Computed values

With r²SCAN, we obtain for TiMn2Co (F-43m) a volume of 13.4 Å³/atom.

With r²SCAN, we obtain for YScO2S (No. 99) a volume of 17.0 Å³/atom.

Calculations on C17H20N2O (No. 1) with r2SCAN+rVV10 yield a volume of 8.6 Å³/atom. In the lab, it shows a volume of 9.03 Å³/atom (123 K, diffraction).

With r2SCAN+U, we obtain for V6O11F (No. 5) a volume of 10.0 Å³/atom.